Task: estimate the SevenNet-l3i5 (machine-learned potential) result for Cd5SeTe4 (space group I4/mmm) (-2% uniaxial deformation along [110]).
Answer: strain energy 2.135 meV per atom and tension-positive uniaxial stress -1.272 GPa

Task: estimate the PBEsol result for ZnSbBiO (space group P4/nmm) (at 3 GPa).
Answer: electronic density of states near the Fermi level (within about 0.2 eV) 0.276 states/eV per atom

Q: What does MACE-MPA-0+D3(BJ) (machine-learned potential) give for Cu8O3S (space group P-42m) (remark: doubtful: it relaxed to a cell whose proportions differ from the given one's by over 8%; without LO-TO splitting)?
A: The highest optical phonon frequency at Γ is 596 1/cm.

Task: estimate the LDA result for iron diantimonide (space group I4/mcm) (remark: not the ground state; doubtful: it includes the strain energy of another functional's geometry).
Answer: ΔE relative to Pnnm 224.5 meV per atom

Task: estimate the SevenNet-0+D3(BJ) (machine-learned potential) result for GeSi5N8 (space group Pm) ((010) biaxial strain, ε = -0.8%).
Answer: strain energy 2.166 meV per atom and average in-plane normal stress (+ tensile, − compressive) -4.082 GPa

Q: What does vdW-DF-cx give for Fe2Pt3Ni3 (space group P-4m2)?
A: The electronic density of states near the Fermi level (within about 0.2 eV) is 0.911 states/eV per atom, the spin polarisation of the electronic states near the Fermi level is -57.24 % and the largest atomic spin magnetic moment is 3.022 μ_B.

In the lab, NbO2 (I41/a) shows a volume of 11.59 Å³/atom (diffraction).
Task: estimate the LDA result for niobium dioxide (space group I41/amd).
Answer: mean atomic volume 11.4 Å3/atom

Task: estimate the PBE result for potassium arsenite (space group Pbcm) (under biaxial strain of +2% in the (100) plane, other dimensions fixed).
Answer: calculated Eg 3.82 eV

Task: estimate the PET-OMat-S (machine-learned potential) result for LiAg2 (space group P-3m1).
Answer: C44 16.14 GPa, Poisson's ratio (Voigt–Reuss–Hill average) 0.351, polycrystalline P-wave velocity 3.345 km/s, polycrystalline shear wave velocity 1.603 km/s and Debye temperature ΘD from the average sound velocity 209.2 K

Q: What does r2SCAN give for KSn2Cl5 (space group I4/mcm) (at 4 GPa)?
A: The lowest optical phonon frequency at Γ (imaginary shown as negative) is 48.92 1/cm, the mean clamped-ion dielectric constant is 4.638 and the static refractive index n(0) averaged over directions is 2.154.

Task: estimate the r2SCAN+rVV10 result for BeBrCl (space group Pbam) (-3% uniaxial strain along [001], other dimensions held).
Answer: electron band mass 0.54 mₑ

Task: estimate the PBEsol result for W3Re (space group Immm) (-1.6% uniaxial strain along [010]).
Answer: mean atomic volume 15.3 Å3/atom